Computed values

With r²SCAN + spin-orbit coupling, we obtain for p-type transport in rubidium platinum hydride (Rb2PtH4) (P42/mnm, tetragonal) (remark: The holes are so heavy that they may hop rather than move in bands, which the calculation assumes) a S (900 K, doping 1e+18 cm⁻³) of 848 uV/K, a S (900 K, doping 1e+19 cm⁻³) of 650 uV/K, a S (900 K, doping 1e+20 cm⁻³) of 451 uV/K and a S (900 K, doping 1e+21 cm⁻³) of 248 uV/K.

With r2SCAN, we obtain for lanthanum aluminum hydride (LaAlH6) (R-3m, rhombohedral) a distance to the convex hull of 0.0 meV atom⁻¹, an E_coh per atom of 3.12 eV/atom and a calculated density of 3.69 g/cm3.

With r2SCAN, we obtain for NaYSiS4 (P21) (at 300 K) a size of cubic forces relative to harmonic forces in per cent for classical thermal motion of 18, a percent of heat-carrying phonon scattering due to four-phonon processes of 21 and a coherence contribution to lattice thermal conductivity in percent of 29.

With r²SCAN+rVV10, we obtain for PbSe (lead monoselenide) (Pm-3m, cubic) an average volume per atom of 26.1 Å^3/atom. Measurements on PbSe (Fm-3m) find a volume of 28.71 Å³/atom (diffraction).

With r²SCAN+rVV10, we obtain for 4H-stannic selenide (P63mc, hexagonal) (at T = 600 K) a median group velocity of heat-carrying phonons along the direction of highest thermal conductivity of 2.0 km s⁻¹ and a median lifetime of the phonons responsible for heat conduction along the easiest heat-flow direction of 4.8 ps.

Calculations on p-type transport in AlKSi3O8 (P-1, triclinic) with r²SCAN + spin-orbit coupling (remark: The holes are so heavy that they may hop rather than move in bands, which the calculation assumes) yield a maximum S²σ/τ at 300 K of 7.6 ×10¹⁰ W/(m K² s), a maximum S²σ/τ at 600 K of 7.6 ×10¹⁰ W/(m K² s) and a maximum S²σ/τ at 900 K of 7.4 ×10¹⁰ W/(m K² s).

Calculations on NiPt2O6 (P-31m) (at 600 K) with r²SCAN+U yield a v_median of heat carriers along the axis of smallest κ of 1.5 km s⁻¹ and a median lifetime of phonons carrying heat along the worst-conducting direction of 9.5 ps.

Calculations on La3O4Br (Cmcm, orthorhombic) (at T = 600 K) with r2SCAN yield a 50% thermal conductivity accumulation frequency of 73 cm-1 and a 90% thermal conductivity accumulation frequency of 255 cm-1.

Calculations on trirutile-type magnesium bismuthate (at T = 600 K) with r2SCAN yield a size of cubic forces relative to harmonic forces in per cent for classical thermal motion of 22, a percent of heat-carrying phonon scattering due to four-phonon processes of 9 and a coherence contribution to lattice thermal conductivity in percent of 6.

Calculations on TlSc3B4O12 (R32, rhombohedral) with r2SCAN yield a root-mean-square displacement of thallium along the c axis at 298 K of 0.084 angstrom, a Tl RMS displacement ⊥ c at 298 K of 0.079 angstrom, a root-mean-square displacement of scandium along the c axis at 298 K of 0.072 angstrom, a Sc RMS displacement ⊥ c at 298 K of 0.066 angstrom, a root-mean-square displacement of boron along the c axis at 298 K of 0.084 angstrom and a B RMS displacement ⊥ c at 298 K of 0.069 angstrom.

Calculations on CdZnGe2P4 (I-4) (at 600 K) with r2SCAN yield a 50% thermal conductivity accumulation frequency of 44 cm-1 and a 90% thermal conductivity accumulation frequency of 113 cm-1.

With r2SCAN, we obtain for Gd2S3-type Sc2O3 (Pnma) a high-frequency relative permittivity of 5.15, an ε_ion of 25.3, a refractive index (RI) of 2.27, a linear birefringence of 0.084, a below-gap reflectance of 0.151 and an electronic polarizability volume of 7.15 Å³ per formula unit. When Sc2O3 (Ia-3) is measured, the electronic permittivity is 3.96 (square of refractive index). When Sc2O3 (cubic, Ia-3) is measured, the refractive index is 1.964.

With r2SCAN, we obtain for Rb2KScF6 (I4/m) a maximum phonon wavenumber of 544 cm-1 and a maximum longitudinal phonon frequency at the Gamma point of 544 cm-1.

Calculations on BiF5 (I4/m) with r²SCAN and r²SCAN+rVV10 yield a high-frequency relative permittivity of 2.61, an ε_ion of 4.62, a refractive index (RI) of 1.61, a linear birefringence of 0.014, a below-gap reflectance of 0.055 and an electronic polarizability volume of 7.02 Å³ per formula unit.

With r²SCAN + spin-orbit coupling, we obtain for conduction electrons in barium lanthanum selenide (BaLa2Se4) (I-42d, tetragonal) a S (900 K, doping 1e+18 cm⁻³) of -760 uV/K, a S (900 K, doping 1e+19 cm⁻³) of -562 uV/K, a S (900 K, doping 1e+20 cm⁻³) of -367 uV/K and a S (900 K, doping 1e+21 cm⁻³) of -190 uV/K.

Calculations on lutetium copper oxide (LuCuO3) (Pnma, orthorhombic) with r2SCAN yield a r.m.s. amplitude of vibration of oxygen parallel to the a axis at 298 K of 0.082 angstrom, an rms displacement of O along the b axis at 298 K of 0.070 angstrom and a root-mean-square displacement of oxygen along the c axis at 298 K of 0.073 angstrom.